With DFT (r2SCAN), we obtain for orthorhombic SrAgAl intermetallic (Pnma) a V/N of 24.7 A^3/atom.
With DFT (r2SCAN), we obtain for orthorhombic Sr₆MgGa₂ intermetallic (Immm) a V/N of 40.2 A^3/atom.
With r2SCAN+U, we obtain for Cs4NaPu3Br12 (C2/m) a V/N of 39.9 A^3/atom.
As measured, Ba2SmInTe5 (Cmc21) has a volume of 35.76 Å³/atom (153 K, diffraction). With r2SCAN+rVV10, we obtain for Ba2SmInTe5 (Cmc21) a V/N of 36.6 A^3/atom.
Calculations on monoclinic yttrium cobalt indium germanide Y₄CoInGe₄ (C2/m) with DFT (r2SCAN) yield a V/N of 21.1 A^3/atom.
Calculations on monoclinic Fe₈Co₂Rh intermetallic (C2/m) with DFT (r2SCAN) yield a V/N of 11.9 A^3/atom.
Calculations on Y3Pt4Si4 (Immm) with DFT (r2SCAN) yield a V/N of 18.6 A^3/atom.
With DFT (r2SCAN), we obtain for monoclinic Sc₆Ge₂SiS₃ (C2/m) a V/N of 19.4 A^3/atom.